| Crystal | Space group | Case | experimental value | Method | Remark | Calculated bandgap [eV] |
|---|---|---|---|---|---|---|
| Ag₆Mo₁₀O₃₃ | P-1 | - | - | B3LYP | it relaxed far from the starting structure | 3.8 |
| Ba2In2Se5 | Pbca | on the r2SCAN+rVV10 structure | - | HSE06 with spin-orbit coupling | - | 2.3 |
| skutterudite IrAs₃ | - | - | - | vdW-DF-cx | - | 0.1 |
| LiH | Fm-3m | geometry: r2SCAN | - | PBE0 | - | 4.6 |
| ZnBr₂ | I4₁/acd | - | - | optB86b-vdW | - | 3.0 |
| EuSe₂ | I4/mcm | - | - | r2SCAN+D4 | - | 0.0 |
| CoP₃ skutterudite | - | geometry: r2SCAN | band gap 0.43 eV (skutterudite, 298 K) | HSE06 | - | 0.2 |
| Cu3SbSe3 | Pnma | on the r2SCAN structure | band gap 0.95 eV (powder, 295 K, optical absorption edge) | DD-RSH-CAM with spin-orbit coupling | - | 1.5 |
| CsLaP₄O₁₂ | P2₁ | geometry: r2SCAN | - | G0W0 from r2SCAN | - | 9.2 |
| PbF2 | Fm-3m | on the r2SCAN structure | band gap 5.0 eV (CaF2 type, approximate) | HSE06, changed by as much as spin-orbit coupling changes the semilocal one | - | 5.3 |
| Th3P4-type La₃Te₄ | - | - | - | MS2 | - | 0.0 |
| Pb₄V₂O₄(Se₂O₅)(SeO₃)₄ | Fdd2 | - | - | B3LYP | - | 4.1 |
| rock-salt CaTe | Fm-3m | - | optical gap 4.1 eV | HSE06, corrected for spin-orbit coupling | - | 2.0 |
| wolframite-type MgWO₄ | - | geometry: r2SCAN | band gap 4.06 eV (wolframite, monoclinic) | PBEsol with ACBN0's U's | - | 4.5 |
| Sr3Cu2Sc2O5S2 | I4/mmm | on the r2SCAN structure | band gap 3.14 eV (undoped) | r2SCAN0 | - | 4.2 |
| ZnAs | Pbca | - | band gap 0.9 eV (diffuse reflectance) | revPBE | - | 0.3 |
| bismuthinite (Bi₂S₃) | Pnma | - | band gap 1.3 eV (orthorhombic) | r2SCAN | - | 1.7 |
| α-LiFePO₄ | - | after r2SCAN+U structural relaxation | - | r2SCAN with its own U and V | - | 5.5 |
| Y₃Al₅O₁₂ garnet | - | - | optical gap 6.4 eV (garnet, single crystal) | HSE06+D3 | - | 6.3 |
| BaCoF₄ | Cmc2₁ | - | - | HSE06+D3 | - | 5.1 |
| chalcopyrite ZnSnAs₂ | - | - | band gap 0.7 eV | HSE06 | - | 0.7 |
| rock-salt NaF | - | geometry: r2SCAN | band gap 11.5 eV (approximate) | G0W0 from r2SCAN | - | 11.8 |
| InAs | - | - | band gap 0.36 eV (zinc blende) | r2SCAN0 | - | 1.3 |
| CuH | P6₃mc | - | - | OFR2 | - | 0.6 |